Simulation summary

* Li1 Na1 Nb2 O6 [R3], (0001) biaxial strain, ε = -3.6%: DFT-PBE calculated smallest direct gap 3.318 eV
* W3ReS2Se6 [Pm], +1.5% biaxial strain in the (001) plane: PBE+D3(BJ) volume 19.5 Å³/atom
* ordered Mg0.375Zn0.625O [Amm2]: MACE-MPA-0 (machine-learned potential) formation energy -2.01 eV/atom
* ZnF2 [P3121]: DFT-PBEsol (remark: doubtful) volume 14.5 Å³/atom; vs measured: ZnF2 (P42/mnm): volume 11.55 Å³/atom (diffraction)
* face-centered cubic Ti: revPBE bulk modulus 103 GPa; vs measured: Ti (hcp, P63/mmc): bulk modulus 108 GPa
* ordered Ge0.25Si0.75 [R3m], (0001) biaxial strain, ε = -1.5%: hybrid DFT (HSE06) calculated smallest direct gap 1.960 eV
* Ba2 O6 Sn1 Zr1 [I4/m], lattice fixed to that of Sr2ZrSnO6: HSE06@PBE calculated smallest direct gap 6.534 eV; vs measured: unstrained BaZr0.5Sn0.5O3 (alloy, Pm-3m): band gap 4.2 eV (UV-vis diffuse reflectance at room temperature)
* BaCuCoAs2 [I-4m2], -1% biaxial strain in the (001) plane: DFT-PBE lattice constant a 4.092 Å, lattice constant c 12.36 Å, density 6.576 g/cm³, mean distance to the nearest neighbour 2.603 Å, shortest distance from Cu to its first shell of neighbours 2.396 Å, longest distance from Cu to its first shell of neighbours 2.396 Å
* rutile (TiO2), (001) biaxial strain, ε = +0.75%: DFT (r2SCAN) calculated smallest direct gap 2.228 eV; vs measured: unstrained TiO2 (rutile, P42/mnm): smallest direct gap 3.2 eV
* Nb1 O4 Zr1 [Pmn21]: DFT (r2SCAN) density 5.538 g/cm³, mean distance to the nearest neighbour 2.041 Å, lattice constant a 3.134 Å, lattice constant b 9.726 Å, lattice constant c 4.882 Å, mean distance from the Nb site to its 6 nearest neighbours 2.066 Å
* K1 O8 Ta3 [Pmmn]: DFT-PBEsol density 6.322 g/cm³, mean distance to the nearest neighbour 1.934 Å, lattice constant a 3.818 Å, lattice constant b 8.950 Å, lattice constant c 10.91 Å, mean distance from the K site to its 5 nearest neighbours 2.701 Å
* Al1 As1 Ga1 Sb1 [Pmm2]: HSE06@PBE (remark: doubtful: the step to a band edge, which was taken from another method's bands, may not hold here) calculated band gap 0.62 eV
* In1 N3 Sc2 [I4/mmm]: DFT-PBEsol elastic constant C33 336.9 GPa, elastic constant C44 137.3 GPa, Poisson's ratio (Hill average) 0.229, longitudinal speed of sound in a polycrystal 8.015 km/s, transverse speed of sound in a polycrystal 4.751 km/s, elastic Debye temperature 690.3 K
* Ag1 Br2 Cu1 [R3m], +0.75% [0001] uniaxial strain: DFT-PBE volume 27.0 Å³/atom
* As3 Ga1 In3 Sb1 [Pmm2]: DFT (r2SCAN) lattice constant a 4.310 Å, lattice constant b 4.335 Å, lattice constant c 12.26 Å, density 5.514 g/cm³, mean distance to the nearest neighbour 2.618 Å, shortest distance from As to its first shell of neighbours 2.533 Å
* Ga3AlP4 [Pmm2], +3.38% shear strain between [100] and [010]: GLLB-SC calculated band gap 2.32 eV
* As1 Nb1 Se8 Tl6 [P-43m], (001) biaxial strain, ε = -1%: HSE06@PBE calculated band gap 1.40 eV
* YGaO3 [P63/mmc]: DFT-PBEsol calculated smallest direct gap 2.952 eV
* Cu1 Ga1 O2 [P63/mmc], lattice fixed to that of CuInO2: MACE-MPA-0 (machine-learned potential) elastic constant C11 30.78 GPa, elastic constant C12 56.86 GPa, elastic constant C13 23.83 GPa, elastic constant C33 222.5 GPa, elastic constant C44 33.94 GPa
* La1 O3 Y1 [P3m1]: DFT-PBE elastic constant C33 141.1 GPa, elastic constant C44 62.37 GPa, Poisson's ratio (Hill average) 0.383, longitudinal speed of sound in a polycrystal 5.184 km/s, transverse speed of sound in a polycrystal 2.261 km/s, elastic Debye temperature 306.8 K
* CO2 [P6322]: RPBE calculated smallest direct gap 6.128 eV
* Mn1 O2 Zn1 [P-6m2]: vdW-DF-cx (remark: not the ground state) density of states within about 0.2 eV of the Fermi level 0.149 states/eV per atom, spin polarisation near the Fermi level 80.49 %, largest spin moment on one atom 4.503 μB
* Al3 As3 Ga2 P2 [Cm], under biaxial strain of +3.6% in the (001) plane, other dimensions fixed: DFT-PBE energy relative to the unstrained cell 27.30 meV/atom, mean in-plane stress, positive in tension 5.079 GPa
* Cu1 Ga1 O4 Si1 [Cc], (001) biaxial strain, ε = +1.5%: DFT-PBE (remark: without LO-TO splitting) highest zone-center phonon frequency 949 cm-1
* Fe3 Ni1 Pd1 Pt1 [Amm2], +1.6% [100] uniaxial strain: DFT-PBE lattice constant a 2.717 Å, lattice constant b 7.316 Å, lattice constant c 15.96 Å, density 11.05 g/cm³, mean distance to the nearest neighbour 2.578 Å, shortest distance from Fe to its first shell of neighbours 2.529 Å
* tetragonal perovskite BaTiO3, (001) biaxial strain, ε = +0.5%: hybrid DFT (HSE06) calculated band gap 3.12 eV; vs measured: unstrained BaTiO3 (P4mm): band gap 3.4 eV (bulk)
* C14 ScFe2 [P63/mmc], (0001) biaxial strain, ε = -1%: DFT-PBEsol net magnetic moment 0.78 μB/atom; vs measured: unstrained ScFe2 (P63/mmc): net moment 0.967 μB/atom (at 4.2 K, by magnetometry)
* C1 Ge1 Pb1 Te1 [R3m], lattice fixed to that of PbGeCSe: DFT (LDA) density of states within about 0.2 eV of the Fermi level 0.230 states/eV per atom, mean Fermi velocity 12.69 10⁵ m/s
* CdSc2SnO6 [P-6m2], on the lattice of CdIn2SnO6: SCAN calculated band gap 0.00 eV
* K2 Mo1 O6 Zr1 [P4/mmm]: revTPSS (remark: doubtful: it includes the strain energy of another functional's geometry) formation energy -2.31 eV/atom
* Br2 Ca4 N1 Sb1 [I-4m2], 3 GPa: DFT-PBEsol mean electron effective mass 0.37 m_e
* Mg2GeSiO6 [Cc], -2.4% biaxial strain in the (010) plane: DFT-PBEsol volume 10.3 Å³/atom